| Compound | Space group | System | Method | Remark | Result | measured |
|---|---|---|---|---|---|---|
| Hg1 P4 | No. 14 | (010)-oriented surface, thickness t = 13.0 Å | PBE0@PBE | - | E$_{vac}$ − E$_{VBM}$ 5.5 eV | - |
| Au1 Fe1 Te2 | No. 164 | - | PW91 | doubtful: it includes the strain energy of another functional's geometry | E$_{form}$ 0.3 eV/atom | - |
| MoSeTe | P21/m | sheet, 1 layer | DFT-PBE | - | calculated band gap 0.0 eV | - |
| F6 Ge1 K1 Rb1 | No. 156 | - | DFT-PBE | doubtful | bulk modulus 5 GPa | - |
| demicheleite-(Br) (BiSBr) | - | - | PBE+D3(BJ) | - | lattice parameter along the a axis 8.153 Å; lattice parameter b 4.054 Å; cell length c 9.730 Å; mass density 6.629 g/cc; nearest-neighbor distance averaged over all atoms 2.769 Å; avg. distance from Br to its 2 NNs 3.046 Å | a = 8.155, b = 4.064, c = 9.86 Å (powder X-ray diffraction, on the paper's own axes), density = 6.83 g/cm³ (298 K, X-ray) |
| Co1 Ir1 Si4 | No. 123 | (101)-oriented surface, thickness t = 12.8 Å | DFT-r2SCAN | - | electron work function 5.1 eV | - |
| CoNiAl2 | P21 | (001) surface, 13.7 Å film | DFT-PBEsol | - | nearest-neighbor distance averaged over all atoms 2.368 Å; slab thickness between the outermost nuclei 12.91 Å; shortest interatomic distance 2.314 Å | - |
| Ga1 Li2 Rh1 | No. 216 | (110)-oriented surface, thickness t = 8.4 Å | DFT-PBEsol | - | density of states within about 0.2 eV of the Fermi energy 0.438 states/eV per atom | - |
| rutile HfO$_2$ | - | - | DFT-PBEsol | - | E$_{form}$ -3.6 eV/atom | HfO2 (phase not stated): formation enthalpy = -1136 kJ/mol, or -3.925 eV/atom |
| TaNbP2 | Pmm2 | - | DFT-PBEsol | - | lattice parameter along the a axis 3.316 Å; lattice parameter b 3.316 Å; cell length c 11.29 Å; mass density 8.982 g/cc; nearest-neighbor distance averaged over all atoms 2.515 Å; shortest interatomic distance 2.513 Å | - |
| Ir2P | Fm-3m | Se substituting for P, 1 in 8 | MS2 | - | density of states within about 0.4 eV of the Fermi energy 0.322 states/eV per atom | - |
| Al1 Mn1 Ni1 | No. 194 | - | DFT-PBE | - | lattice parameter along the a axis 4.134 Å; cell length c 5.138 Å; mass density 6.141 g/cc; nearest-neighbor distance averaged over all atoms 2.448 Å; shortest interatomic distance 2.387 Å | - |
| wurtzite SiGe | P63mc | (10-10) surface, 6.8 Å film, hydrogen-capped | MACE-MPA-0 (machine-learned potential) | - | excess energy per unit surface area vs. the bulk and free H$_2$ molecules 0.153 J/m^2 | - |
| Ta1 W1 | No. 65 | (100)-oriented surface, thickness t = 11.2 Å | DFT-r2SCAN | - | density of states within about 0.2 eV of the Fermi energy 1.019 states/eV per atom | - |
| Al3 Co1 Ga3 Ni1 Pt2 | No. 6 | - | DFT-PBE | - | E$_{form}$ -0.6 eV/atom | - |
| Co2 Ni1 Si6 | No. 12 | point defect V$_\text{Co}^{0}$, periodic cell with 36 atoms | DFT-PBEsol | - | density of states within about 0.4 eV of the Fermi energy 0.222 states/eV per atom | - |
| anatase TiO$_2$ | - | point defect O$_\text{i}^{0}$, periodic cell with 30 atoms | DFT-PBEsol | - | calculated largest gap near E$_F$ 2.383 eV; calculated E$_{gap}$ (HOMO-LUMO) 2.383 eV | undoped TiO2 (anatase, I41/amd): band gap = 3.2 eV |
| ordered In$_{0.8}$Al$_{0.2}$As | No. 160 | - | PET-OMAD-S (machine-learned potential) | - | elastic stiffness coefficient c$_{44}$ 22.50 GPa; ν$_H$ 0.295; empirical Vickers hardness estimate 3.933 GPa; longitudinal sound velocity v$_l$ (polycrystalline) 4.126 km/s; S-wave velocity of the polycrystalline material 2.224 km/s; Debye temperature from elastic constants 245.9 K | - |
| ordered In$_{0.5}$Ga$_{0.5}$Bi | No. 156 | (11$\bar{2}$0)-oriented surface, thickness t = 7.0 Å | PBE+D3 | doubtful: it includes the strain energy of another functional's geometry | surface energy γ 0.4 J/m^2 | - |
| trirutile-type MgTa$_2$O$_6$ | - | (001)-oriented surface, thickness t = 18.4 Å | HSE06@PBE | - | calculated min. direct gap 4.706 eV | MgTa2O6 (P42/mnm): optical gap = 4.28 eV (at an unstated temperature, from the absorption edge in transmission, on a single crystal) |
| ordered Bi$_2$Te$_{1.5}$S$_{0.5}$Se | No. 6 | - | PBE+D3(BJ) | - | E$_{form}$ -0.3 eV/atom | - |
| ZrSnS4 | Imma | - | PBE0@PBE | - | calculated largest gap near E$_F$ 1.844 eV; calculated E$_{gap}$ (HOMO-LUMO) 1.844 eV | - |
| Li8 O16 S3 Se1 | No. 1 | - | DFT-r2SCAN | - | E$_{form}$ -1.9 eV/atom | - |
| ordered Sc$_{0.5}$In$_{0.5}$N | No. 156 | - | PET-MAD-S 1.6 (machine-learned potential) | - | elastic stiffness coefficient c$_{44}$ 53.78 GPa; ν$_H$ 0.340; longitudinal sound velocity v$_l$ (polycrystalline) 6.131 km/s; S-wave velocity of the polycrystalline material 3.017 km/s; Debye temperature from elastic constants 409.3 K | - |
| Ga1 Te1 | No. 160 | two-dimensional crystal, number of layers: 2 | rev-vdW-DF2 | - | calculated min. direct gap 1.160 eV | Ga1 Te1 (P63/mmc): smallest direct gap = 1.45 eV (film, optical transmission) |
| Co3 Fe3 Ge2 Li1 Si2 | No. 160 | - | WC | - | total magnetic moment per atom 0.5 μB/atom | - |
| ordered W$_{0.5}$Mo$_{0.5}$Se$_2$ | No. 187 | point defect W$_\text{Se}^{0}$ (next to 3 Mo), 24-atom cell, chemical potentials of the pure elements | rev-vdW-DF2 | - | defect formation enthalpy ΔH$_f$ 5.7 eV | - |
| tetragonal scheelite BiVO$_4$ | - | (001)-oriented surface, thickness t = 5.8 Å | DFT-PBEsol | - | E$_{vac}$ − E$_{VBM}$ 7.3 eV | - |
| ordered W$_{0.4}$Mo$_{0.6}$ | No. 12 | (110)-oriented surface, thickness t = 12.6 Å | DFT-PBEsol | - | surface energy γ 3.7 J/m^2 | - |
| In2NAs | R3m | (11-20) surface, 5.8 Å film | DFT-PBEsol | - | nearest-neighbor distance averaged over all atoms 2.244 Å; slab thickness between the outermost nuclei 4.854 Å; shortest interatomic distance 2.077 Å | - |
| ordered Al$_{0.75}$Ga$_{0.25}$Sb | No. 215 | - | DFT-PBE | - | cell volume per atom 30 Å³/atom | - |
| Al3 As2 Sb1 | No. 119 | (100)-oriented surface, thickness t = 6.3 Å | DFT-PBE | doubtful | electron work function 4.9 eV | - |